Within DFT (r2SCAN), Sr₂Ga₃Si₄ (P2₁/m, No. 11) is found to have a cell volume per atom of 22.8 Å³/atom.
Within DFT (r2SCAN), NbO₂F (niobium dioxyfluoride) (Imma, No. 74) is found to have an E_f of -3.06 eV atom⁻¹.
TlGaO₃ (P6₃/mmc, No. 194) was studied in DFT (r2SCAN), where its G equals 61 GPa and its Young's modulus E equals 164 GPa.
Within r2SCAN+rVV10, a (211) slab of AsTe₃ (Ia3̄d, No. 230) is found to have a work function φ of 4.70 eV.
Within hybrid DFT (HSE06), Na7LiCd4SnGe3S16 (P1) is found to have a calculated band gap E_g of 3.42 eV.
Within r2SCAN+rVV10, 1T-nickel ditelluride is found to have a cell volume per atom of 22.6 Å³/atom. In the lab, it shows a volume of 22.94 Å³/atom (diffraction).
Within r2SCAN+rVV10, Mo2SiO7 (P2) is found to have a calculated density of 4.64 g/cc, an E_hull (compound itself excluded from the hull) of 49 meV atom⁻¹, a crystal binding energy relative to isolated atoms of 6.04 eV atom⁻¹ and a density of states at the Fermi level of 0.23 per eV per atom.
MnPt₂AsF₃ (P1̄, No. 2) was studied in r2SCAN+rVV10, where its magnetization M equals 0.00 μB/atom.
A (110) slab of Cd₃InCr₈AsSe₃S₁₂ (P1, No. 1) was studied in DFT (r2SCAN) (remark: may be polar), where its specific surface energy equals 0.73 J m⁻².
SnTeO4 (C2) was studied in r2SCAN+rVV10, where its magnetization M equals 0.00 μB/atom.
Within DFT (r2SCAN), AuGaZrO₄ (P1̄, No. 2) is found to have a cell volume per atom of 13.6 Å³/atom.
FeS (iron(II) sulfide) (Cmc2₁, No. 36) was studied in r2SCAN+rVV10, where its incompressibility equals 95 GPa. As measured, FeS (phase not stated) has a bulk modulus of 73 GPa.